First-principles data

Ga2Al4As3Bi3 (space group P3m1) by PBEsol => reflectance R at λ = 589 nm 42.70 %, real part of the complex refractive index at 589 nm 4.275, Im(ñ) at 589 nm 1.420, real part of the complex refractive index at 193 nm 0.849, Im(ñ) at 193 nm 2.253
Nb2ZrSi2C5 (space group P3m1), P3m1-type order, 10% pairs of dissimilar atoms by PBEsol => calculated electronic band gap 0.0 eV
ordered In0.5Al0.5P0.5Sb0.5 (space group P21/m), +2% equibiaxial strain in (001) by HSE12s => volume 23 Å3/atom
ordered SrSe0.25Te0.75 (space group Cmmm), +2.4% strain along [100], no Poisson relaxation by HSE06 => calculated minimum direct band gap 2.483 eV, reciprocal of the direction-averaged inverse hole effective mass 0.407 m0, strain energy 3.825 meV/atom, uniaxial stress (+ tensile, − compressive) 1.474 GPa
ordered In0.3Ga0.3Al0.4P0.6Sb0.4 (space group Cm) by PBEsol => volume 25 Å3/atom
Ni3Mg3P4 (space group P-43m) by r²SCAN => volume 16 Å3/atom
V5Al4 (space group I4/mmm) by MS-PBEl (remark: doubtful: it includes the strain energy of another functional's geometry) => formation energy -0.2 eV/atom
LaZnGeI (space group R-3m), +1.2% biaxial strain in the (0001) plane by PET-OMat-S+D3(BJ) (machine-learned potential) => volume 29 Å3/atom
dry ice (carbon dioxide) by HSE06+D3 => cell parameter a 5.664 angstrom, ρ_calc 1.609 g/cm^3, average nearest-neighbor distance 1.162 angstrom, minimum distance from C to its nearest neighbors 1.162 angstrom, distance from carbon to the furthest atom in its first coordination sphere 1.162 angstrom; vs experiment: a = 5.575 Å (cubic, CO2 type, 83 K), density = 1.56 g/cm³ (solid, solid)
AlTlF6 (space group R-3) by RS-DDH => calculated minimum direct band gap 7.649 eV
CdSrRb2Sb2 (space group P-4m2) by PBEsol => CBM effective mass 0.10 m0
Ni3PdTi2HfSb4 (space group Pm) by vdW-DF => D(E) averaged from about 0.4 eV below to about 0.4 eV above E_F 0.480 states/eV per atom
Pb4GeS5 (space group I4) by PBEsol => volume 25 Å3/atom
Pb4SnSe5 (space group R-3m) by HSE06 => ρ_calc 7.718 g/cm^3, average nearest-neighbor distance 3.061 angstrom, cell parameter a 4.337 angstrom, c 53.19 angstrom, average of the 6 shortest interatomic distances from the Sn site 3.022 angstrom
Sc2Cu4SiGeC2 (space group Amm2) by PET-OMat-S (machine-learned potential) => formation energy -0.1 eV/atom
AuS2TaO7 (space group Cmcm), on the lattice of AgS2TaO7 by r2SCAN+D3(BJ) => average nearest-neighbor distance 1.688 angstrom, average of the 4 shortest interatomic distances from the Au site 2.426 angstrom
MgCdZnHgTe4 (space group Pmm2), +2% uniaxial strain along [010] by PBEsol => CBM effective mass 0.07 m0
cubic perovskite NbBaO3, P = 2 GPa by LDA => volume 13 Å3/atom; vs experiment: NbBaO3 (Pm-3m) at ambient pressure: volume = 13.18 Å³/atom (diffraction)
InPt2Y2 (space group P4/mbm), -1.5% equibiaxial strain in (001) by r2SCAN+SOC => calculated electronic band gap 0.0 eV
W2Re2S5Te3 (space group P3m1), +2% biaxial strain in the (0001) plane by rev-vdW-DF2 => calculated electronic band gap 0.0 eV
Co2PtMn (space group P4/mmm) by PBEsol+DMFT => highest long-lived on-site d-electron moment in the paramagnetic (PM) phase 2.876 μB, largest instantaneous d-shell magnetic moment 3.246 μB
CdCu2SiS3Te (space group Cm) by PBEsol+D3(BJ) => CBM effective mass 0.17 m0
FeRu2Ti3 (space group P4/mmm) by MACE-MPA-0 (machine-learned potential) => elastic tensor component C44 78.82 GPa, ν_VRH 0.282, polycrystalline longitudinal elastic wave velocity v_l 6.530 km s⁻¹, v_t (polycrystal) 3.597 km s⁻¹, Θ_D (elastic) 494.2 K
ordered Y2Hf0.5Zr1.5O7 (space group R-3m), +1.5% equibiaxial strain in (0001) by PBE0@PBE => calculated minimum direct band gap 5.480 eV
SnHgCu2S4 (space group Ama2) by SCAN+rVV10 => D(E) averaged from about 0.4 eV below to about 0.4 eV above E_F 0.269 states/eV per atom
Sn4Au2Ni (space group R-3m), same cell size and shape as PdAu2Sn4 by PBEsol+DMFT => highest long-lived on-site d-electron moment in the paramagnetic (PM) phase 0.083 μB, largest instantaneous d-shell magnetic moment 0.966 μB, quasiparticle mass enhancement 1/Z 1.112
Sc2VAsO8 (space group I-4), +2% uniaxial strain along [001] by LDA => calculated minimum direct band gap 2.691 eV
Ru2SiGe (space group P21) by PBEsol => average of the 13 shortest interatomic distances from the Ru site 2.724 angstrom
Os4IrCoSi2 (space group P-4m2) by r²SCAN => lowest optical-branch frequency at the BZ center (negative for an imaginary mode) 37.52 1/cm
Mg2Si (space group Fm-3m) by LAK => volume 21 Å3/atom; vs experiment: volume = 21.34 Å³/atom (diffraction)
Mg6Te5Se (space group C2/m), -3.6% strain along [010], no Poisson relaxation by LAK => CBM effective mass 0.24 m0
Al4CuCo5 (space group P4/mmm), P = 5 GPa by rVV10 => volume 11 Å3/atom